Computed values

We ran DFT (PBEsol) on Al<sub>3</sub>Cu<sub>2</sub>Ir (Fmm2) (6 GPa) and found that its V/N is 13.2 A^3/atom.
When GaInN<sub>2</sub> (P3m1) (biaxially strained by +1% in the (0001) plane) is calculated with SevenNet-l3i5 (machine-learned potential), the V/N is 14.1 A^3/atom.
We ran DFT (PBEsol) on Be₂RuPt (P4/mmm) (under an applied pressure of 2 GPa) and found that its V/N is 10.7 A^3/atom.
We ran DFT-LDA on VTiSi<sub>4</sub> (Amm2) and found that its V/N is 13.1 A^3/atom.
We ran PET-OMat-S+D3(BJ) (machine-learned potential) on Bi<sub>2</sub>Sb<sub>2</sub>S<sub>3</sub>Se<sub>3</sub> (R3m) (4 GPa) and found that its V/N is 23.9 A^3/atom.
When Ta4Nb3C7 (R3m) (+2% biaxial strain in the (0001) plane) is calculated with DFT (PBEsol), the V/N is 11.3 A^3/atom.
We ran rev-vdW-DF2 on GaB<sub>5</sub>N<sub>4</sub>As<sub>2</sub> (P3m1) (2 GPa) and found that its V/N is 11.0 A^3/atom.
When Ga<sub>4</sub>PAsSb<sub>2</sub> (Pm) (under uniaxial strain of +1.2% in the [100] direction) is calculated with DFT (PBE), the V/N is 26.0 A^3/atom.
We ran SevenNet-0 (machine-learned potential) on Pd<sub>6</sub>FeCr (I4mm) (under uniaxial strain of +0.75% in the [110] direction) and found that its V/N is 14.8 A^3/atom.
We ran DFT (PBE) on Fe2PI (P-6m2) and found that its V/N is 17.5 A^3/atom.
When high-temperature clinoenstatite (MgSiO<sub>3</sub>) (biaxially strained by +1% in the (010) plane) is calculated with rigid-ion Morse (force field), the V/N is 11.1 A^3/atom. In the lab, unstrained MgSiO3 (Pbca) shows a volume of 10.39 Å³/atom (diffraction).
We ran DFT (PBEsol) on TiCuN<sub>2</sub> (P6<sub>3</sub>/mmc) and found that its V/N is 9.4 A^3/atom.
We ran DFT (PBEsol) on rock-salt LaAs (Fm-3m) and found that its V/N is 28.5 A^3/atom. When it is measured, the volume is 29.09 Å³/atom (diffraction).
When Ga<sub>8</sub>Se<sub>7</sub>S (Cm) is calculated with PBE+D3(BJ), the V/N is 24.2 A^3/atom.
We ran PET-OMat-S (machine-learned potential) on RuHf<sub>3</sub>N<sub>2</sub> (Cc) and found that its V/N is 14.2 A^3/atom.
When Ga<sub>3</sub>InP<sub>3</sub>As (Cm) is calculated with optB88-vdW, the V/N is 23.3 A^3/atom.